Calculated properties

Nb4Ti (space group C2/m), ε_[100] = +1.6%, uniaxial
functional: r2SCAN+rVV10
volume: 17.8 Å³ per atom

HfSSe (space group P63mc), ε_[1-100] = +1.5%, uniaxial
functional: rev-vdW-DF2
volume: 23.9 Å³ per atom

V3Fe (space group Pm-3n)
functional: r2SCAN meta-GGA
volume: 12.3 Å³ per atom

Co5CuPt (space group I4mm)
functional: r2SCAN meta-GGA
volume: 11.8 Å³ per atom

V10Fe (space group C2/m)
functional: r2SCAN meta-GGA
volume: 12.9 Å³ per atom

Al3InRh4 (space group P4/mmm), (001) in-plane biaxial strain of -1%
functional: r2SCAN meta-GGA
volume: 14.1 Å³ per atom

Mg3Pb2S4Se2Zn (space group P1), (001) in-plane biaxial strain of -1.5%
functional: r2SCAN meta-GGA
volume: 26.1 Å³ per atom

Pt3W (space group P4/mmm)
functional: MACE-MPA-0 (machine-learned potential)
volume: 15.8 Å³ per atom

Al4CO4 (space group Cmc21), +1% biaxial strain in the (001) plane
functional: GGA-PBEsol
volume: 12.6 Å³ per atom
experiment: unstrained Al4CO4 (Cmc21): volume = 12.46 Å³/atom (diffraction)

F6NO2P (space group C2/m), (001) in-plane biaxial strain of +2%
functional: rev-vdW-DF2
volume: 12.1 Å³ per atom

Cs4O4Sn (space group C2/m)
functional: GGA-PBEsol
volume: 25.2 Å³ per atom
experiment: Cs4O4Sn (P21/c): volume = 25.88 Å³/atom (diffraction)

Hg2Sb2Zn (space group P3m1), (0001) in-plane biaxial strain of -0.5%
functional: GGA-PBEsol
volume: 25.0 Å³ per atom